How well do first-principles methods describe PrMnSi (P4/nmm)?

### Lattice constant c
| source | value | notes |
|---|---|---|
| GGA-PBEsol | 7.004 Å | calculated |
| measured | 7.307 Å | - |

### Lattice constant a
| source | value | notes |
|---|---|---|
| GGA-PBEsol | 3.923 Å | calculated |
| measured | 4.124 Å | - |